Computed values

[DFT (LDA)] LiYPCl in R3m, no. 160, (0001) plane strained biaxially by +0.75%: CBM effective mass = 0.78 m_0
[hybrid DFT (HSE06)] ordered Ta0.5Nb0.5VO5 in Pm, no. 6: calculated minimum vertical band gap = 3.305 eV
[DFT-PBE] VHfCN in P4/mmm, no. 123: atomic volume = 10.8 Å^3/atom
[revPBE] Ni-In-Sn compound Ni6InSn in P4/mmm, no. 123 (remark: doubtful): electronic density of states near the Fermi level (within about 0.2 eV) = 0.949 states/eV per atom
[PW91] Ge2Sc2S5 in P-3m1, no. 164: calculated energy band gap = 0.94 eV
[EAM (force field)] FeAl in Pm-3m, +1.6% biaxial strain in the (001) plane: atomic volume = 13.6 Å^3/atom [experiment: unstrained FeAl (Pm-3m): volume = 12.32 Å³/atom (diffraction)]
[PET-MAD-S 1.6 (machine-learned potential)] ordered Cd0.5Zn0.5Te in Pmc21, no. 26: incompressibility = 42 GPa
[HSEsol] Sr3CdIrO6 (strontium cadmium iridium oxide) in R-3c, no. 167: magnetic moment per atom = 0.09 μB per atom
[PBE+SOC] ZrSnSe4 (zirconium tin selenide), isolated sheet, -0.8% in-plane biaxial strain: workfunction = 5.71 eV
[DFT-PBEsol] wurtzite cadmium(II) oxide: incompressibility = 103 GPa [experiment: CdO (Fm-3m): bulk modulus = 150 GPa (powder, high-pressure X-ray diffraction)]
[DFT-PBEsol] ZrNbN2 (zirconium niobium nitride) in P4/mmm, no. 123: electronic density of states near the Fermi level (within about 0.2 eV) = 0.421 states/eV per atom, Fermi velocity averaged over the Fermi surface = 8.847 10⁵ m/s
[SevenNet-l3i5 (machine-learned potential)] CsCl-type RuTa: atomic volume = 16.1 Å^3/atom [experiment: volume = 16.19 Å³/atom (diffraction)]
[DFT-PBE] Sr-Tl compound SrTl in Pm-3m, no. 221: elastic modulus C44 = 21.72 GPa, Poisson's ratio (Voigt–Reuss–Hill average) = 0.245, longitudinal sound speed in the polycrystalline material = 2.566 km s⁻¹, transverse elastic wave velocity in the polycrystal = 1.491 km s⁻¹, elastic Debye temperature θ_D = 150.7 K
[DFT-PBEsol] TaAs in Fm-3m: electronic density of states near the Fermi level (within about 0.2 eV) = 0.759 states/eV per atom, Fermi velocity averaged over the Fermi surface = 6.252 10⁵ m/s, isotropic shear modulus μ (Hill approximation) = 47.61 GPa, Young's modulus (Voigt–Reuss–Hill average) = 130.7 GPa, energy difference ΔE with respect to the I41md phase = 585.5 meV atom⁻¹
[DFT-PBEsol] Rb3PtO2 (rubidium platinum oxide) in P42/mnm, no. 136 (remark: doubtful: it includes the strain energy of another functional's geometry): formation energy = -0.91 eV atom⁻¹
[DFT-PBE] TaHfCN in Pmm2, no. 25: calculated energy band gap = 0.00 eV
[PET-OMAD-S (machine-learned potential)] magnesium germanium nitride in P21/c, no. 14: atomic volume = 12.4 Å^3/atom
[DFT-PBE] Tl2InVF6 in Fm-3m: electronic density of states near the Fermi level (within about 0.2 eV) = 0.749 states/eV per atom, degree of spin polarisation around E_F = 100 %, highest spin magnetic moment among all atomic sites = 1.819 μB
[PET-OMat-S (machine-learned potential)] CsTaS3 in P63mc, -1% biaxial strain in the (0001) plane: atomic volume = 29.5 Å^3/atom
[DFT (LDA)] Ge6SeTe5 in Cm, no. 8, (001) plane strained biaxially by -2%: atomic volume = 24.9 Å^3/atom
[PBE+U] K3Mn2F7 in I4/mmm: magnetic moment per atom = 0.00 μB per atom
[AM05] Ge3Si3C in Cm, no. 8, uniaxial strain ε = +2% along [001]: electronic density of states near the Fermi level (within about 0.4 eV) = 0.082 states/eV per atom
[hybrid DFT (HSE06)] AlInO3 (aluminum indium oxide) in P63/mmc, no. 194: calculated energy band gap = 4.01 eV
[DFT-PBE] Si6C5Ge in Cm, no. 8: electronic density of states near the Fermi level (within about 0.4 eV) = 0.088 states/eV per atom
[HSE06@PBE] ordered Ga0.75In0.125Al0.125N in P-42m, no. 111: calculated energy band gap = 2.77 eV
[DFT-PBEsol] Cd6Se5Te in R3, no. 146, uniaxial strain ε = +1% along [0001]: calculated minimum vertical band gap = 0.448 eV
[DFT-PBEsol] In4Al2P5Sb in Cm, no. 8: atomic volume = 25.0 Å^3/atom
[DFT-PBE] PbNdZnTaO6 in F-43m, no. 216, at p = 15 GPa: cell parameter a = 7.848 Å, crystal density = 9.535 g/cm³, mean NN distance = 2.115 Å, shortest O–neighbor distance in the first coordination shell = 1.946 Å, maximum distance from O to its first-shell neighbors = 1.977 Å, relative volume variation = -7.922 %
[MACE-MPA-0 (machine-learned potential)] InVSe4 in P21/c, +1% uniaxial strain along [010]: atomic volume = 22.5 Å^3/atom
[DFT-PBEsol] ordered W0.5Mo0.5GeSi in C2/m, no. 12, (010) plane strained biaxially by -0.75%: cell parameter a = 8.558 Å, unit-cell edge length b = 3.269 Å, length of lattice vector c = 6.461 Å, crystal density = 9.537 g/cm³, mean NN distance = 2.617 Å, shortest Mo–neighbor distance in the first coordination shell = 2.652 Å
[DFT (LDA)] hcp cobalt: electronic density of states near the Fermi level (within about 0.2 eV) = 0.911 states/eV per atom, degree of spin polarisation around E_F = -62.36 %, highest spin magnetic moment among all atomic sites = 1.606 μB [experiment: ordered moment = 1.71 μB (powder, for Co)]
[optB88-vdW] Fe2CoMnNi4 in Pmmm (remark: doubtful: it includes the strain energy of another functional's geometry): formation energy = -0.01 eV atom⁻¹